crystal, symmetry, case, method, remark, result, measured
TaGe, No. 198, (201) face, r²SCAN, -, specific surface energy 2.06 J/m^2, -
Y2SiSe, No. 141, (105) face, r²SCAN+rVV10, -, specific surface energy 1.16 J/m^2, -
Fe7Ni5, C2/m, "double counting: fixed, bands: r2scan, kelvin: 600", "r²SCAN+DMFT at 600 K with a fixed double counting, paramagnetic", -, DMFT-calculated electronic gap of the paramagnet 0.0 eV; largest long-lived local moment of the paramagnet along a single axis from dynamical mean-field theory 1.93 μB; max. local √⟨m_z²⟩ (DMFT) 2.43 μB, -
TiTa2Fe8Al, No. 156, (0001) face, r²SCAN, -, specific surface energy 2.34 J/m^2, -
Sr2PbO4-type Cd2SnO4, -, -, r²SCAN+rVV10, -, density 7.70 g cm⁻³; energy relative to competing phases -18 meV atom⁻¹; cohesive energy (E_coh) 4.12 eV per atom, -
NiRh6Ga5, No. 71, (100) face, r²SCAN, -, specific surface energy 1.69 J/m^2, -
Pr2Pd3P4, P-4m2, -, r²SCAN, -, formation energy per atom -1.09 eV per atom, -
Ca5Al2, No. 72, (101) face, r²SCAN, -, work function 2.91 eV, -
Th3B2N3, No. 65, -, r²SCAN+rVV10, -, modulus of elasticity in tension 272 GPa, -
GdGaSn2, No. 63, (041) face, r²SCAN, -, work function 3.35 eV, -
MgCr2O4, No. 227, -, r²SCAN, -, largest atom-resolved magnetic moment 2.41 μB; Js 0.00 T; energetic preference for ferromagnetism over the lowest-lying alternative ordering -38 meV per magnetic atom, "ordered moment 2.2 μB (spinel, for Cr)"
LaPdGa3, No. 119, -, the RPA on formation and cohesion (on r²SCAN's orbitals), -, formation energy from exact exchange plus RPA correlation (EXX+RPA) -0.744 eV per atom, -
Ba2GaPS5, Pnma, no spin, r²SCAN+rVV10, -, shear modulus 17.8 GPa; modulus of elasticity in tension 45 GPa, -
CaAsP2, No. 2, -, the RPA on formation and cohesion (on r²SCAN's orbitals), from grey As, formation energy from exact exchange plus RPA correlation (EXX+RPA) -0.65 eV per atom, -
Sr3SiO5, No. 140, (101) face, r²SCAN, may be polar, specific surface energy 1.38 J/m^2, -
MgP4, No. 14, -, "diffusion Monte Carlo on cohesion (with LDA's fixed nodes, against r²SCAN)", -, change in cohesive energy on going from DFT to diffusion QMC -0.08 eV per atom, -
Ca6Co3FeO12, C2, -, derived from the RPA on the spins' coupling (on r²SCAN+U's orbitals), too small to rank the orders, EFM − E_AFM for the lowest antiparallel configuration (RPA) -1.1 meV per magnetic atom, -
NiH6C4O6, No. 14, -, r²SCAN+rVV10, -, B0 18 GPa, -
Ba3LaH8, No. 221, (221) face, r²SCAN, -, specific surface energy 0.45 J/m^2, -
half-Heusler YPtSb, -, element: Y, PBEsol, -, mean shielding of ⁸⁹Y 1175 ppm; spread of ⁸⁹Y's shielding between its sites 0 ppm, -
MnCoAl2, No. 123, -, r²SCAN, -, largest atom-resolved magnetic moment 2.89 μB; Js 0.60 T; magnitude of the spin polarization at the Fermi level 10 %; energetic preference for ferromagnetism over the lowest-lying alternative ordering 58 meV per magnetic atom, -
Pt3In4, R-3m, (0001) surface, r²SCAN, -, work function 3.90 eV, -
MnAlGe, Fdd2, (113) surface, r²SCAN, -, specific surface energy 1.07 J/m^2, -
Ni6AlGe, No. 123, -, r²SCAN, -, shear modulus 105 GPa; modulus of elasticity in tension 269 GPa, -
Fe4Ni5, No. 139, (301) face, r²SCAN, -, work function 4.92 eV, -
TmMnSi, No. 62, (101) face, r²SCAN, -, specific surface energy 1.44 J/m^2, -
La2NiGa10, I4/mmm, -, r²SCAN, -, magnetization M 0.00 μB per atom, -
NiSeO4, No. 63, transition: Néel, HSE06 fit to orders, -, molecular-field Néel point (HSE06 fit to ordered spin states) 31 K; HSE06 Weiss constant from a fit to ordered spin states -45 K; magnon bandwidth from HSE06 energy mapping 12 meV; spin-wave speed c from a spin model fitted to HSE06 energies of magnetic orderings 6.3 km s⁻¹, -
Na2W2O7, Cmc21, -, HSE06, -, calculated energy band gap 3.55 eV, -
La3Al5O12 garnet, -, -, HSE06, -, mean atomic volume 11.9 Å³/atom, -
La4BiTe3, No. 139, -, r²SCAN, -, shear modulus 27 GPa; modulus of elasticity in tension 70 GPa, -
ThFeCo4, No. 187, (21-32) face, r²SCAN, -, specific surface energy 1.99 J/m^2, -